{"formula": "Hf3Nb5C2N6", "sg": "Amm2", "case": "+2% biaxial strain in the (001) plane, other dimensions held", "xc": "LAK", "theoretical band gap [eV]": 0.00}
{"formula": "Cd3ZnSe4", "sg": "P-43m, No. 215", "xc": "TASK", "theoretical band gap [eV]": 2.14}
{"formula": "lead dihydride", "sg": "Pnma, No. 62", "xc": "DFT-PBE", "remark": "doubtful: it relaxed to a cell whose proportions differ from the given one's by over 8%", "theoretical band gap [eV]": 1.45}
{"formula": "Ga3AlN4", "sg": "P3m1, No. 156", "case": "(10-10) in-plane biaxial strain of +0.5%", "xc": "GW (G0W0@PBE)", "theoretical band gap [eV]": 3.50, "measured": "Ga3AlN4 (alloy, P63mc): band gap 3.95 eV (film, 106 nm, 300 K, spectroscopic ellipsometry)"}
{"formula": "Ta2Al3C4", "sg": "P6_3/mmc, No. 194", "case": "(11-20) in-plane biaxial strain of +2%", "xc": "DFT-PBEsol", "theoretical band gap [eV]": 0.00}
{"formula": "Tl3Cu5O4", "sg": "C2, No. 5", "xc": "PBEsol+D3(BJ)", "theoretical band gap [eV]": 0.84}
{"formula": "HfZrS4", "sg": "P2/m, No. 10", "case": "(100) in-plane biaxial strain of +2%", "xc": "GW (G0W0@PBE)", "theoretical band gap [eV]": 1.70}
{"formula": "CuGaBr4", "sg": "P2/m, No. 10", "case": "lattice fixed to that of CuGaCl4", "xc": "DFT-HSE06", "remark": "doubtful: the step to a band edge, which was taken from another method's bands, may not hold here", "theoretical band gap [eV]": 1.26}
{"formula": "Ga2AlN3", "sg": "P3m1, No. 156", "case": "+3% [11-20] uniaxial strain, lateral dimensions fixed", "xc": "GW (G0W0@PBEsol)", "theoretical band gap [eV]": 3.51, "measured": "Ga2AlN3 (alloy, P63mc): band gap 4.09 eV (film, photoluminescence peak)"}
{"formula": "MgMo4Al", "sg": "C2/m, No. 12", "case": "(001) in-plane biaxial strain of -2.4%", "xc": "DFT-PBE", "theoretical band gap [eV]": 0.00}
{"formula": "Ba2ScTaO6", "sg": "P4/mmm, No. 123", "xc": "DFT-PBE", "theoretical band gap [eV]": 1.18, "measured": "Ba2ScTaO6 (Fm-3m): band gap 4.66 eV (powder, diffuse reflectance)"}
{"formula": "Na3AsS4", "sg": "P-43m", "case": "on the lattice of Na3TaS4", "xc": "HSE06@PBE", "theoretical band gap [eV]": 3.89}
{"formula": "WSeTe", "sg": "P-6m2", "xc": "r²SCAN+rVV10", "theoretical band gap [eV]": 0.68}
{"formula": "B2 NiZn", "xc": "vdW-DF-cx", "theoretical band gap [eV]": 0.00}
{"formula": "bismuth oxide", "sg": "Fdd2, No. 43", "xc": "revPBE+D3(BJ)", "theoretical band gap [eV]": 1.56, "measured": "Bi2O3 (P21/c): band gap 2.8 eV (approximate)"}
{"formula": "Sb8Se6Te5S", "case": "2D form, +2% equibiaxial in-plane strain", "xc": "HSE06@PBE", "theoretical band gap [eV]": 0.88}